Simulation summary

According to optB86b-vdW, K2Mn(SO4)2·2H2O (P-1) has an a-axis length of 6.512 Å, a lattice parameter b of 7.267 Å, a c-axis length of 10.704 Å, a lattice angle α of 72.76 degrees, a β of 74.28 degrees and a γ of 70.37 degrees.
At the vdW-DF2 level, MgBr2 (magnesium bromide) (P-3m1) shows an a-axis length of 3.954 Å and a c-axis length of 6.388 Å. When it is measured, a = 3.82 Å (CdI2 type).
At the PBE0 level, Pb3Bi2S6 (Cmcm) (remark: it relaxed far from the starting structure) shows an a-axis length of 4.103 Å, a lattice parameter b of 13.520 Å and a c-axis length of 20.777 Å. Experimentally, it has a = 4.09, b = 13.58, c = 20.51 Å (diffraction, on the paper's own axes).
According to DFT-LDA, monticellite (calcium magnesium orthosilicate) (Pnma) has an a-axis length of 10.921 Å, a lattice parameter b of 6.271 Å and a c-axis length of 4.768 Å. In the lab, CaMgSiO4 (Pnma) shows a = 11.11, b = 6.389, c = 4.828 Å (diffraction, on the paper's own axes).
At the revTPSS level, cubanite (CuFe2S3) shows an a-axis length of 6.205 Å, a lattice parameter b of 10.862 Å and a c-axis length of 6.320 Å. In experiments on CuFe2S3 (Pnma), a = 6.234, b = 11.12, c = 6.468 Å (diffraction, on the paper's own axes).
At the HSE06 hybrid DFT level, FeB-type TiSi (Pnma) shows an a-axis length of 6.465 Å, a lattice parameter b of 3.623 Å and a c-axis length of 4.970 Å. Experiment gives it a = 6.55, b = 3.64, c = 4.99 Å (published cell of synthetic TiSi, on the paper's own axes).
At the vdW-DF3-opt2 level, CeIr2 (Fd-3m) shows an a-axis length of 7.578 Å. Measurements on it find a = 7.571 Å (C15 Cu2Mg type).
According to DFT (PBE), rhodochrosite (manganese carbonate) has an a-axis length of 4.810 Å and a c-axis length of 15.847 Å. When it is measured, a = 4.777, c = 15.664 Å (rhodochrosite).
According to PBE0, Cd12Ge17B8O58 (P-4) has an a-axis length of 14.977 Å and a c-axis length of 4.713 Å. Experiment gives it a = 14.928, c = 4.697 Å (293 K, diffraction).
According to HSE06 hybrid DFT, Ni2P (P-62m) has an a-axis length of 5.808 Å and a c-axis length of 3.306 Å. As measured, it has a = 5.864, c = 3.385 Å (hP9).
According to r²SCANh, rhombohedral nickel(II) sulfide has an a-axis length of 9.773 Å and a c-axis length of 3.161 Å. Experiment gives NiS (R3m) a = 9.612 Å (millerite).
According to r²SCAN+D3, tetragonal Heusler Rh2FeSn has an a-axis length of 4.114 Å and a c-axis length of 6.965 Å. Experiment gives Rh2FeSn (I4/mmm) a = 4.15, c = 6.912 Å (tetragonally distorted Heusler, 293 K).
At the r2SCAN meta-GGA level, Sc5Sn3 (P63/mcm) shows an a-axis length of 8.425 Å and a c-axis length of 6.096 Å. Experimentally, it has a = 8.35, c = 6.055 Å (diffraction).
At the HSEsol level, C40 tantalum disilicide (P6422) shows an a-axis length of 4.747 Å and a c-axis length of 6.527 Å. In experiments on it, a = 4.784, c = 6.57 Å (C40, single crystal, single-crystal X-ray diffraction).
According to revPBE, Li (Im-3m) has an a-axis length of 3.484 Å. When it is measured, a = 3.47 Å (bcc).
At the rVV10 level, CrCl2 (chromium(II) chloride) (Pnnm) shows an a-axis length of 5.894 Å, a lattice parameter b of 6.621 Å and a c-axis length of 3.440 Å. In the lab, it shows a = 6.624, b = 5.974, c = 3.488 Å (X-ray powder diffraction, on the paper's own axes).
At the DFT (PBE) level, NaSmP2S6 (P21/c) shows an a-axis length of 11.987 Å, a lattice parameter b of 7.417 Å, a c-axis length of 11.176 Å and a β of 112.49 degrees.
At the MS2 level, chalcopyrite zinc germanium arsenide (I-42d) shows an a-axis length of 5.637 Å and a c-axis length of 11.127 Å. In the lab, it shows a = 5.672, c = 11.153 Å (chalcopyrite, 298 K).
According to DFT (PBEsol), defect chalcopyrite zinc indium telluride has an a-axis length of 6.109 Å and a c-axis length of 12.310 Å. Experimentally, it has a = 6.11, c = 12.22 Å.
At the r²SCAN-L level, cotunnite-type thorium disulfide shows an a-axis length of 7.281 Å, a lattice parameter b of 4.296 Å and a c-axis length of 8.656 Å. In the lab, it shows a = 7.267, b = 4.273, c = 8.615 Å (diffraction, on the paper's own axes).
At the optB88-vdW level, CaCl2-type calcium bromide shows an a-axis length of 6.515 Å, a lattice parameter b of 6.915 Å and a c-axis length of 4.303 Å. In the lab, it shows a = 6.584, b = 6.871, c = 4.342 Å (diffraction, on the paper's own axes).
At the r2SCAN meta-GGA level, Lu5Sn3 (P63/mcm) shows an a-axis length of 8.717 Å and a c-axis length of 6.356 Å.
According to r²SCAN+rVV10, Al (aluminum) (Fm-3m) has an a-axis length of 3.988 Å. Measurements on it find a = 4.05 Å (fcc, 298 K, X-ray diffraction).
According to MS2, CaPtO3 (Cmcm) has an a-axis length of 3.141 Å, a lattice parameter b of 9.878 Å and a c-axis length of 7.354 Å. In the lab, it shows a = 3.126, b = 9.92, c = 7.351 Å (diffraction, on the paper's own axes).